Computed values

vdW-DF-cx predicts that InGaTe2 (P-6m2) has a formation enthalpy of -0.3 eV/atom.

DFT-LDA predicts that breithauptite (NiSb) (P63/mmc) has a density of electronic states g(E) within roughly 0.2 eV on either side of the Fermi level of 0.563 states/eV per atom and a mean Fermi velocity ⟨vF⟩ of 5.836 10⁵ m/s.

Measurements on SbSI (Pnma) find a volume of 29.73 Å³/atom (diffraction). PBE+D3(BJ) gives orthorhombic SbSI (Pnma) a mean atomic volume of 29 Å³ per atom.

PW91 gives rhombohedral InGaO3 (R3c) a direction-averaged hole mass mh (harmonic mean) of 1.528 m0.

r2SCAN meta-GGA gives tetragonal SrPbHf2O6 (P4/mmm) a calculated smallest direct gap of 3.773 eV.

PET-OMat-S (machine-learned potential) predicts that trigonal WMoN2 (P3m1) (+3% biaxial strain in (0001), no Poisson relaxation) has a ΔE vs. the undeformed cell of 45.02 meV atom⁻¹ and an average in-plane stress (tensile positive) of 21.69 GPa.

DFT (PBE) gives orthorhombic IrOS (Cmmm) a calculated band-gap energy of 0.0 eV.

DFT-LDA predicts that W3MoO12 (P4/mmm) (at 6 GPa) has an a of 7.514 angstrom, a unit cell dimension c of 3.758 angstrom, a density of 6.570 g/cm^3, a ⟨dNN⟩ of 1.877 angstrom, a d_min(Mo–first shell) of 1.872 angstrom and a largest Mo–ligand distance in the first coordination shell of 1.879 angstrom.